First-principles data

According to MACE-MPA-0 (machine-learned potential), HfO3Sr (Cmcm) (+0.5% uniaxial strain along [100]) has an atomic volume of 14.0 Å³/atom.
At the r2SCAN level, GaP (R-3m) (+2.4% biaxial strain in the (0001) plane) shows an atomic volume of 21.2 Å³/atom. In the lab, unstrained GaP (F-43m) shows a volume of 20.24 Å³/atom (diffraction).
According to LDA, Br2MoN2Nb (P-6m2) has a calculated band gap E_g of 0.00 eV.
At the PET-OMat-S (machine-learned potential) level, CdS2TeZn2 (P3m1) (+1% biaxial strain in the (11-20) plane, other dimensions held) shows a strain-induced change in total energy of 1.870 meV atom⁻¹ and a mean in-plane stress σ_∥ (positive = tensile) of 1.168 GPa.
At the PBE level, BaHf2O6Sr (P4/mmm) (+2% biaxial strain in the (001) plane, other dimensions held) shows an average electron effective mass of 0.50 m₀.
According to rVV10, NaAgGa8 (C2/m) has a calculated band gap E_g of 0.00 eV.
At the PBEsol level, Cd3Se2Te (P3m1) (P3m1 order with 17% unlike pairs) shows a formation energy from the elements of -0.48 eV per atom.
At the PET-OMat-S (machine-learned potential) level, Co7Ni (Pmm2) (-0.75% biaxial strain in the (001) plane) shows a strain-induced change in total energy of 1.266 meV atom⁻¹ and a mean in-plane stress σ_∥ (positive = tensile) of -2.496 GPa.
According to PBEsol, CNa6S (Pmmm) (at 4.5 GPa) has a density of states N(E) averaged over approximately E_F ± 0.2 eV of 0.294 states/eV per atom.
According to PBE, a two-dimensional structure of NbSe2 (+3.6% biaxial strain in its plane) has a density of states N(E) averaged over approximately E_F ± 0.2 eV of 1.005 states/eV per atom, a strain-induced change in total energy of 29.88 meV atom⁻¹ and an average in-plane stress (tensile positive) of 3.681 N/m.
At the rev-vdW-DF2 level, BaCl4Sn (R-3m) shows an atomic volume of 29.9 Å³/atom.
At the r2SCAN level, Bi2PbSn (R3m) (at 6 GPa) shows a density of states N(E) averaged over approximately E_F ± 0.2 eV of 0.481 states/eV per atom.
At the PBE+D3(BJ) level, S5Se3SnW3 (P3m1) shows a formation energy from the elements of -0.58 eV per atom.
At the r2SCAN+rVV10 level, Mo3Nb3Ti2 (Pmm2) (+2.4% biaxial strain in the (010) plane, other dimensions held) shows a density of states N(E) averaged over approximately E_F ± 0.2 eV of 1.255 states/eV per atom.
At the MACE-MPA-0 (machine-learned potential) level, Co3MoRu2 (P3m1) (remark: without LO-TO splitting) shows a maximum zone-center phonon frequency (no LO-TO splitting) of 232 cm-1.
At the PET-MAD-S 1.6 (machine-learned potential) level, Ta2WMo2 (C2/m) (+0.5% biaxial strain in the (001) plane) shows an atomic volume of 16.7 Å³/atom.
According to LDA, LaPtSn (F-43m) (on the lattice of ThPtSn) has a density of states N(E) averaged over approximately E_F ± 0.2 eV of 1.842 states/eV per atom and a Fermi velocity averaged over the Fermi surface of 1.753 10⁵ m/s.
According to r2SCAN, CdLi2S4Sn (I-42m) has a formation energy from the elements of -1.03 eV per atom.
According to PBEsol, cubic Br3CsPb (Pm-3m) (-1% uniaxial strain along [110]) has a density of 4.743 g/cc, a nearest-neighbor distance averaged over all atoms of 3.174 angstrom, a smallest first-neighbour distance of bromine of 2.937 angstrom, a distance from Br to its farthest first-shell neighbor of 2.942 angstrom and a mean ε_trans of 0.390 %. In experiments on unstrained Br3CsPb (orthorhombic, Pnma), the density is 4.87 g/cm³ (300 K).
According to GFN1-xTB (tight binding), Mo6InS8 (R-3) (-0.75% biaxial strain in the (0001) plane) has a density of states N(E) averaged over approximately E_F ± 0.4 eV of 0.709 states/eV per atom, a strain-induced change in total energy of 0.757 meV atom⁻¹ and a mean in-plane stress σ_∥ (positive = tensile) of -1.276 GPa.
At the PET-OMat-S+D3(BJ) (machine-learned potential) level, Ge5N8Si (R-3m) (+3% biaxial strain in the (0001) plane, other dimensions held) shows a strain-induced change in total energy of 30.51 meV atom⁻¹ and a mean in-plane stress σ_∥ (positive = tensile) of 15.56 GPa.
At the PBE level, a sheet of MnSe (on the lattice of FeSe) (remark: doubtful) shows a density of states N(E) averaged over approximately E_F ± 0.2 eV of 0.523 states/eV per atom and a near-E_F spin polarization of 2.67 %.
At the HSE03 level, O2Ti (P42/mnm) (on the lattice of SnO2) shows a calculated band gap E_g of 2.60 eV. Measurements on unstrained O2Ti (rutile, P42/mnm) find a band gap of 3.0 eV.
According to PBE, Ge2Hf3 (P63/mmc) has a softest optical mode frequency at q = 0 (negative if unstable) of -31.15 cm-1.